Formula & Space group & Case & observed & Method & Remark & Result \\
\hline
L12 CrPt3 & - & - & ordered moment = 2.22 μB (for Cr, 300 K, ordered alloy) & rev-vdW-DF2 & - & DOS near E_F (about ±0.4 eV) 1.135 states/eV per atom; spin polarization near the Fermi level 58.13 %; maximum spin magnetic moment on a single atom 2.736 μ_B \\
SrMg2Sb2 & I4/mmm & - & SrMg2Sb2 (Al2CaSi2 type, P-3m1): density = 4.2 g/cm³ (X-ray density) & HSE06 & - & calculated density 4.309 g/cm3; mean NN distance 3.028 Å; unit-cell parameter a 4.481 Å; mean Sb-site bond distance (CN = 4) 2.868 Å \\
kesterite CZGS & - & ε_biax = +1% in the (100) plane & - & PBEsol & - & wavenumber of the lowest-lying optical phonon at the Brillouin zone centre (negative if imaginary) 81.17 1/cm \\
CaAg2Ge2 & I4/mmm & using the CaNi2Ge2 cell parameters & - & r²SCAN & - & resistivity ρ at 300 K 7 μΩ cm \\
Al2In2NP2As & Pm & - & - & GFN1-xTB (tight binding) & - & mean atomic volume 21 Å3/atom \\
BeSnPAs & I2_12_12_1 & - & - & DD-r2SCANH & - & theoretical bandgap 1.4 eV \\
tin(IV) selenide (SnSe2) & I-42d & - & SnSe2 (P-3m1): volume = 25.64 Å³/atom (diffraction) & PBEsol & - & mean atomic volume 30 Å3/atom \\
MgHgS2 & P-4m2 & -1% uniaxial strain along [100] & - & revM06 & - & mean atomic volume 24 Å3/atom \\
Al5Sb3Se3 & Pmm2 & - & - & HSE06 & - & theoretical bandgap 1.5 eV \\
B2 ruthenium monoaluminide & - & ε_biax = +0.5% in the (110) plane & - & r²SCAN & - & DOS near E_F (about ±0.2 eV) 0.768 states/eV per atom; mean Fermi velocity ⟨v_F⟩ 5.761 10⁵ m/s; direction-averaged Drude plasma frequency 7.953 eV; (ρλ)_avg over directions 5.610 10⁻¹⁶ Ω m²; strain energy per atom 0.895 meV/atom; mean biaxial stress (tension positive) 2.098 GPa \\
Cs2PdBr4 & I4/mmm & on the lattice of Rb2PdBr4 & - & PBEsol & - & theoretical bandgap 1.4 eV \\
CaPbSe2 & P4/mmm & - & - & PBEsol & without LO-TO splitting & highest Γ-point phonon frequency 161 1/cm \\
titanium monoaluminide (TiAl) & P2_1/m & - & - & r²SCAN & - & mean atomic volume 16 Å3/atom \\
TiNi2 & Cmcm & - & - & HSE06 & - & heat of formation -0.4 eV atom⁻¹ \\
CdZn2S3 & P6_3mc & - & - & optB88-vdW & doubtful: it includes the strain energy of another functional's geometry & heat of formation -0.9 eV atom⁻¹ \\
ZrRh2 & Fd-3m & - & - & MACE-MPA-0 (machine-learned potential) & - & longitudinal sound speed in the polycrystalline material 5.095 km s⁻¹; transverse acoustic velocity v_T in polycrystalline form 2.537 km s⁻¹; θ_D from elastic constants 331.5 K \\
FeSi4 & Fmmm & - & - & HSE12 & - & theoretical bandgap 0.0 eV \\
scandium orthovanadate (ScVO4) & P2/c & at 3 GPa & ScVO4 (I41/amd) at ambient pressure: volume = 11.79 Å³/atom (296 K, diffraction) & optPBE-vdW & - & mean atomic volume 10 Å3/atom \\
SrPb2Te3 & P-3m1 & - & - & AM05 & - & average electron effective mass 0.18 mₑ \\
Ca4TeSeF4 & Cmmm & - & - & HSE06 & - & theoretical bandgap 2.9 eV \\
KNa2Au3SbP & R3m & +1.6% biaxial strain in the (0001) plane, other dimensions held & - & HSE06 & - & theoretical bandgap 0.9 eV \\
black elemental phosphorus & Cmce & -1.5% [100] uniaxial strain & - & rVV10 & - & wavenumber of the lowest-lying optical phonon at the Brillouin zone centre (negative if imaginary) 131.7 1/cm \\
PbGeAs2 & I-42d & - & - & PBEsol & - & wavenumber of the lowest-lying optical phonon at the Brillouin zone centre (negative if imaginary) 29.44 1/cm \\
BaHfV2O8 & P-3m1 & - & - & PET-OMat-S (machine-learned potential) & - & mean atomic volume 17 Å3/atom \\